Computed values

Hf$_{2}$SiO (P6$_{3}$/mmc, #194) by r2SCAN+SOC -> N(E) within ~0.2 eV of E$_{F}$ 0.266 states/eV per atom
SrPtAs (I4$_{1}$md, #109) by AM05 -> N(E) within ~0.2 eV of E$_{F}$ 0.389 states/eV per atom, energy relative to the P63/mmc phase -13.07 meV atom⁻¹
TaSi (I41md) by DFT (PBEsol) -> N(E) within ~0.2 eV of E$_{F}$ 0.827 states/eV per atom, mean Fermi speed 2.466 10⁵ m/s
Mo$_{2}$W$_{5}$ (R-3m, #166) by DFT-LDA -> N(E) within ~0.2 eV of E$_{F}$ 0.513 states/eV per atom
HfAu$_{2}$Zn (P4/mmm, #123) by HISS -> N(E) within ~0.2 eV of E$_{F}$ 0.465 states/eV per atom, mean Fermi speed 7.077 10⁵ m/s
ScPt$_{2}$Ga (I-4m2, #119) by HISS -> N(E) within ~0.2 eV of E$_{F}$ 0.227 states/eV per atom, mean Fermi speed 9.191 10⁵ m/s
CsRb$_{3}$K$_{2}$As$_{2}$ (P3m1, #156), uniaxial strain ε = +2% along [0001] by DFT (PBEsol) -> N(E) within ~0.2 eV of E$_{F}$ 0.524 states/eV per atom, E$_{strain}$ 1.032 meV atom⁻¹, uniaxial stress (tension positive) 0.392 GPa
RhNiAl$_{2}$ (Fm-3m, #225) by DFT (PBEsol) -> N(E) within ~0.2 eV of E$_{F}$ 0.609 states/eV per atom, mean Fermi speed 4.908 10⁵ m/s, isotropically averaged Drude plasma energy 6.474 eV, direction-averaged resistivity scaling figure of merit (ρ$_{0λ}$) 7.444 10⁻¹⁶ Ω m², energy relative to the P4/mmm phase 34.37 meV atom⁻¹
RuCo$_{5}$ (P-62m, #189) by DFT (r2SCAN) -> N(E) within ~0.2 eV of E$_{F}$ 0.925 states/eV per atom, spin polarisation near the Fermi level -48.80 %, highest spin magnetic moment among all atomic sites 1.933 Bohr magnetons
Ti$_{3}$Cu$_{4}$ (I4/mmm, #139) by PBEsol+SOC -> N(E) within ~0.2 eV of E$_{F}$ 0.537 states/eV per atom, highest spin magnetic moment among all atomic sites 0.263 Bohr magnetons, magnitude of the largest atomic orbital magnetic moment 0.003 Bohr magnetons [experiment: ordered moment = 0.17 μB (single crystal, for Ti, 5 K, single-crystal neutron diffraction)]
Ti$_{2}$ZnNi$_{3}$Al$_{2}$ (P-4m2, #115) by r2SCAN+rVV10 -> N(E) within ~0.2 eV of E$_{F}$ 0.531 states/eV per atom
HfZnGa$_{2}$ (P4/mmm, #123), keeping the TiZnGa$_{2}$ lattice by DFT-LDA -> N(E) within ~0.2 eV of E$_{F}$ 0.245 states/eV per atom, mean Fermi speed 8.917 10⁵ m/s
Ti$_{5}$Mo (P-3m1, #164) by DFT (r2SCAN) -> N(E) within ~0.2 eV of E$_{F}$ 1.807 states/eV per atom, isotropically averaged Drude plasma energy 3.917 eV, in-plane Drude plasma frequency 3.837 eV, c-axis unscreened plasma energy 4.072 eV, direction-averaged resistivity scaling figure of merit (ρ$_{0λ}$) 8.127 10⁻¹⁶ Ω m², product of resistivity and electron mean free path in the ab plane 8.555 10⁻¹⁶ Ω m²
Hf$_{2}$S (P6$_{3}$/mmc, #194) by MS-B86bl (remark: doubtful) -> N(E) within ~0.2 eV of E$_{F}$ 0.449 states/eV per atom
InAg$_{3}$ (Pmmm, #47) by LAK -> N(E) within ~0.2 eV of E$_{F}$ 0.270 states/eV per atom, mean Fermi speed 12.03 10⁵ m/s
MgLaPd$_{2}$Ge (I-4m2, #119) by hybrid DFT (HSE06) -> N(E) within ~0.2 eV of E$_{F}$ 0.504 states/eV per atom
TiNbRu$_{3}$Al (Amm2, #38) by DFT-LDA -> N(E) within ~0.2 eV of E$_{F}$ 0.208 states/eV per atom
RhAuSn$_{2}$ (P-3m1, #164) by r2SCAN+rVV10 -> N(E) within ~0.2 eV of E$_{F}$ 0.406 states/eV per atom, isotropically averaged Drude plasma energy 6.970 eV, in-plane Drude plasma frequency 7.706 eV, c-axis unscreened plasma energy 5.194 eV, direction-averaged resistivity scaling figure of merit (ρ$_{0λ}$) 10.22 10⁻¹⁶ Ω m², product of resistivity and electron mean free path in the ab plane 8.372 10⁻¹⁶ Ω m²
NbWC (P3m1) by MS2 -> N(E) within ~0.2 eV of E$_{F}$ 0.357 states/eV per atom, mean Fermi speed 6.372 10⁵ m/s
MgRh2NiC (P4/mmm) by DFT (r2SCAN) -> N(E) within ~0.2 eV of E$_{F}$ 0.249 states/eV per atom
YScCdAg (P4mm) by HISS+SOC -> N(E) within ~0.2 eV of E$_{F}$ 0.493 states/eV per atom, mean Fermi speed 5.369 10⁵ m/s
CsCl-type PdAl by HISS -> N(E) within ~0.2 eV of E$_{F}$ 0.244 states/eV per atom, mean Fermi speed 13.45 10⁵ m/s
Y4Ga2N (I4/mmm) by DFT (r2SCAN) -> N(E) within ~0.2 eV of E$_{F}$ 0.468 states/eV per atom
SrCo$_{2}$As$_{2}$ (I4/mmm, #139) by SCAN -> N(E) within ~0.2 eV of E$_{F}$ 0.513 states/eV per atom, spin polarisation near the Fermi level 21.80 %, highest spin magnetic moment among all atomic sites 0.678 Bohr magnetons